{"formula": "monteponite (cadmium monoxide)", "case": "uniaxial [001] strain of -2.4%", "experimental value": "unstrained CdO (Fm-3m): volume 12.94 Å³/atom (diffraction)", "xc": "DFT-LDA", "V/N [A^3/atom]": 12.5}
{"formula": "triclinic GaAlCdSe3Te", "sg": "P1", "case": "(100) biaxial strain, ε = -1.5%", "xc": "DFT-LDA", "V/N [A^3/atom]": 25.7}
{"formula": "rhombohedral Y2TeS", "sg": "R3m", "xc": "DFT-LDA", "V/N [A^3/atom]": 23.3}
{"formula": "Sc4YN5", "sg": "Immm", "xc": "PET-OMAD-S (machine-learned potential)", "V/N [A^3/atom]": 11.8}
{"formula": "Sr2TlIO6", "sg": "R3", "xc": "MS-PBEl", "V/N [A^3/atom]": 17.8}
{"formula": "Au2Ga2Se3S", "sg": "Cm", "xc": "r2SCAN meta-GGA", "V/N [A^3/atom]": 26.0}
{"formula": "tetragonal AuMnSc2C", "sg": "P4/mmm", "xc": "r2SCAN meta-GGA", "remark": "not the ground state", "V/N [A^3/atom]": 16.1}
{"formula": "rhombohedral ZnPd3", "sg": "R-3m", "xc": "r²SCAN+SOC", "V/N [A^3/atom]": 14.5}